Calculated properties

Within WC, monoclinic K$_3$BSb$_2$ [C2/c, No. 15] is found to have a calculated smallest valence-to-conduction band gap at the same k-point of 1.442 eV.

monoclinic NiPS$_3$ [C2/m, No. 12] (under uniaxial strain of +3% in the [100] direction, other dimensions fixed) was studied in DFT-LDA, where its calculated smallest valence-to-conduction band gap at the same k-point equals 0.471 eV. When NiPS3 (C2/m) is measured, the optical gap is 1.8 eV (roughly, the onset of absorption above weak d–d peaks, between 10 and 400 K, by spectroscopic ellipsometry, on a single crystal).

cubic CuVO$_3$ [Im$\bar{3}$, No. 204] (biaxially strained by -2% in the (001) plane) was studied in SevenNet-l3i5 (machine-learned potential), where its total energy per atom referenced to zero strain equals 5.009 meV atom⁻¹ and its average in-plane normal stress (+ tensile, − compressive) equals -5.664 GPa.

α-cristobalite-like CO2 [P41212] was studied in DFT (PBEsol), where its conduction-band effective mass equals 0.92 m0.

Li4BaAs2 [R-3m] was studied in r2SCAN meta-GGA, where its cell parameter a equals 4.459 Å, its lattice parameter c equals 25.06 Å, its crystal density equals 3.635 g/cc and its avg. NN distance r$_{NN}$ equals 2.716 Å.

Within HSE06 hybrid DFT, orthorhombic ordered Si$_{0.75}$Ge$_{0.25}$C [Amm2, No. 38] (external pressure of 12 GPa) is found to have a cell parameter a of 3.064 Å, a b-axis lattice constant of 7.351 Å, a lattice parameter c of 7.493 Å, a crystal density of 4.032 g/cc, an avg. NN distance r$_{NN}$ of 1.843 Å and a shortest C–neighbor distance in the first coordination shell of 1.832 Å.

monoclinic Ag$_2$AuSb$_4$ [C2/m, No. 12] (biaxially strained by +1% in the (001) plane) was studied in r2SCAN meta-GGA, where its near-Fermi-level density of states (DOS, window half-width ≈ 0.2 eV) equals 0.469 states/eV per atom, its total energy per atom referenced to zero strain equals 0.253 meV atom⁻¹ and its average in-plane normal stress (+ tensile, − compressive) equals 0.344 GPa.

monoclinic Cu$_2$HgGeTe$_4$ [C2, No. 5] was studied in DFT (PBEsol), where its cell volume per atom equals 28.1 Å³ per atom.

Within DFT (PBEsol), cubic CdVF$_6$ [Fm$\bar{3}$m, No. 225] (collinear AFM, moments changing sign from one (111) plane to the next) is found to have a largest on-site spin moment of 0.827 Bohr magnetons and an energy relative to the solution obtained from ferromagnetic initial spins of 6.33 meV per V atom.

Within r2SCAN meta-GGA, rhombohedral Cu$_3$VSSe$_3$ [R3m, No. 160] is found to have a Debye temperature Θ$_D$ from the average sound velocity of 266.1 K.

Within r2SCAN meta-GGA, hexagonal TaNi$_3$ [P6$_3$/mmc, No. 194] is found to have a bulk elastic modulus of 244 GPa.

Within SCAN+rVV10, triclinic C$_{13}$H$_{16}$Ru [P$\bar{1}$, No. 2] (external pressure of 4 GPa) is found to have a cell volume per atom of 7.0 Å³ per atom. Measurements on C13H16Ru (P-1) at ambient pressure find a volume of 8.54 Å³/atom (100 K, diffraction).